DFT results

| Crystal | Symmetry | System | measured | Method | Remark | Total magnetic moment per atom [μ_B/atom] |
|---|---|---|---|---|---|---|
| Fe4Co3Pt | P4/mmm | - | - | r²SCAN | - | 2.31 |
| IrCo2Ni | Pmmm | - | - | GGA-PBE | not the ground state | 1.02 |
| MnCoSi(010) slab | Pnma | d_slab = 3.5 Å | - | r²SCAN | - | 1.62 |
| MnCoAl2 | P4/mmm | (110) surface, 5.9 Å film | - | r²SCAN | - | 1.02 |
| L12 Fe3Ni(111) slab | - | d_slab = 8.0 Å | - | GGA-PBEsol | - | 1.99 |
| Fe2Mn(001) slab | I4/mmm | d_slab = 21.1 Å | - | GGA-PBEsol | doubtful | 0.74 |
| IrNi2Cu | Pmmm | (110) surface, 4.2 Å film | - | GGA-PBE | doubtful | 0.51 |
| NiFe(11-20) slab | R-3m | d_slab = 3.7 Å | - | GGA-PBEsol | - | 1.77 |
| PbBiFeTiO6 | Imm2 | - | - | r²SCAN | - | 0.50 |
| Cr2Te3 | R-3 | - | CrTe1.5 (alloy, P-31c): saturation moment per atom = 0.72 μB (5 K, magnetisation isotherm) | GGA-PBEsol | - | 1.21 |
| Li2MnFeAs2O8 | Pmc2_1 | - | - | WC | not the ground state | 0.64 |
| Na4Fe2ZnCdAs4 | I-42m | - | - | GGA-PBE | not the ground state | 0.54 |
| Ir2Co | Immm | (100) surface, 5.3 Å film | - | GGA-PBE | doubtful | 0.65 |
| CrTiHfN3(010) slab | Imm2 | d_slab = 4.3 Å | - | vdW-DF-cx | - | 0.50 |
| alpha-Co(0001) slab | - | d_slab = 12.1 Å | - | GGA-PBE | - | 1.68 |
| PdNi2(001) slab | C2/c | d_slab = 10.5 Å | - | vdW-DF | - | 0.58 |
| Fe(111) slab | Im-3m | d_slab = 12.7 Å | - | DFT-LDA | - | 1.93 |
| Mn2CoPtNi12 | I4/mmm | - | - | r²SCAN | - | 1.17 |
| Fe5Co2Pt2Ni | P2/m | - | - | GGA-PBE | - | 1.81 |
| tetragonal Mn2As(001) slab | - | d_slab = 12.6 Å | - | GGA-PBE | - | 1.73 |
| Be3Mn | Pm-3m | - | - | r²SCAN | - | 0.31 |
| CdI2-type FeBr2 | P-3m1 | 2D sheet, layer count 2 | - | GGA-PBE | - | 1.33 |
| LaNi4Pt | Cmmm | - | - | optB88-vdW | - | 0.16 |
| L12 Fe3Ge(111) slab | - | d_slab = 4.2 Å | - | GGA-PBEsol | - | 1.70 |
| FeCoNi | P2/m | (001) surface, 6.1 Å film | - | GGA-PBE | - | 1.71 |
| NiSePS2 | C2 | - | - | PBE+D3(BJ) | - | 0.35 |
| PtCrSb2 | - | film, in (10-10) orientation,, thickness t ≈ 7 Å | - | AM05 | - | 0.80 |
| Mn2Fe3 | Immm | - | - | GGA-PBE | doubtful | 0.37 |
| L10-ordered MnGa(110) slab | - | d_slab = 7.7 Å | - | r²SCAN | - | 1.68 |
| Nb3V3Ga2 | R32 | - | - | GGA-PBEsol | doubtful | 0.15 |
| hexagonal BaVSe3 | - | - | - | PW91 | - | 0.17 |
| NiBr2 | R-3m | 2D sheet, layer count 3 | - | PBE+D3(BJ) | - | 0.67 |